We ran HISS on AuAt (F4̄3m) and found that its calculated band gap is 0.00 eV. When Zr2ScFe3Pt6 (C2/m) is calculated with DFT (r2SCAN), the calculated band gap is 0.00 eV. We ran hybrid DFT (HSE06) on Na₂CdSnSeS₃ (P1) and found that its calculated band gap is 2.84 eV. We ran r2SCAN+SOC on CrGa₂ (P6/mmm) and found that its calculated band gap is 0.00 eV. When LiO (P4₂/mnm) (uniaxial [100] strain of +1.6%) is calculated with WC, the calculated band gap is 3.35 eV. Measurements on unstrained LiO (P63/mmc) find an optical gap of 3.0 eV (powder, 295 K, UV/Vis diffuse reflectance). We ran PBEsol+DMFT on Ti₃RuCN₃ (Pmm2) and found that its calculated band gap is 0.00 eV. When chalcostibite CuSbS₂ (Pnma) (uniaxial [100] strain of -1.5%) is calculated with hybrid DFT (HSE06), the calculated band gap is 1.60 eV. In the lab, CuSbS2 (Pnma) shows an optical gap of 1.5 eV (surface oxidised to antimony oxide, optical measurements). We ran hybrid DFT (HSE06) on LaIrSb (P6₃/mmc) (at the lattice parameters of LaNiSb) and found that its calculated band gap is 0.00 eV. When PdPtAgGa (I4/mmm) is calculated with DFT (LDA), the calculated band gap is 0.00 eV. We ran DFT (r2SCAN) on alpha-Pt₂Si (+3.6% shear, axes [110] and [001]) and found that its calculated band gap is 0.00 eV. We ran GW (G₀W₀@HSE06) on CuGeF6 (P-1) (-1.5% biaxial strain in the (001) plane) and found that its calculated band gap is 8.59 eV. When Al₄PAs₂Sb (I4̄2m) (uniaxial [100] strain of +3%) is calculated with hybrid DFT (HSE06), the calculated band gap is 1.72 eV. When HfZrO₄ (Pmn2₁) (uniaxial [100] strain of -3%) is calculated with hybrid DFT (HSE06), the calculated band gap is 4.29 eV. We ran DFT (LDA) on KAgC2 (P4/mmm) (-1.5% biaxial strain in the (110) plane) and found that its calculated band gap is 1.96 eV. When W₂GaC (R3m) (+1.2% isotropic strain within the (0001) plane) is calculated with DFT (PBEsol), the calculated band gap is 0.00 eV. When NbRh₃In₂ (P4/mmm) is calculated with DFT (r2SCAN), the calculated band gap is 0.00 eV. We ran hybrid DFT (HSE06) on LiSnP (P6₃mc) and found that its calculated band gap is 0.00 eV. When Y₃In₃Bi₂O₁₄ (C2) is calculated with DFT (r2SCAN), the calculated band gap is 1.57 eV. When Ba₃CaTe₄ (Cmmm) (-1% isotropic strain within the (001) plane) is calculated with r2SCAN0, the calculated band gap is 3.10 eV. When ScIn₂Te₂S₂ (Cm) is calculated with r2SCAN+SOC, the calculated band gap is 0.00 eV. When BiAlSb₂S₆ (R3m) is calculated with M08-HX, the calculated band gap is 3.21 eV. We ran GW (G₀W₀@PBEsol) on AlB2-type VB₂ (P6/mmm) and found that its calculated band gap is 0.00 eV. In experiments on it, the band gap is 0 eV (a metal, no gap). When In₂Al₃P₄Sb (R3m) is calculated with hybrid DFT (HSE06), the calculated band gap is 1.28 eV. When BaZnBO3F (P-6) (+3% biaxial strain in the (11-20) plane, other dimensions held) is calculated with RS-DDH, the calculated band gap is 6.81 eV. In the lab, unstrained BaZnBO3F (P-6) shows an optical gap of 5.56 eV (UV cut-off).